1. ReRu3 in P63/mmc, +2.25% biaxial strain in the (10-10) plane: LDA mean density of states in a window of roughly ±0.2 eV centred on EF 0.753 states/eV per atom
2. NiPt in R-3m, No. 166: PBE mean density of states in a window of roughly ±0.2 eV centred on EF 1.538 states/eV per atom, average band velocity magnitude at EF 3.182 10⁵ m/s, spin polarization near the Fermi level -67.05 %, highest spin magnetic moment among all atomic sites 0.792 μB; vs lab value: Ni0.5Pt0.5 (alloy, Fm-3m): ordered moment 0.28 μB (for Ni, magnetic diffuse neutron scattering)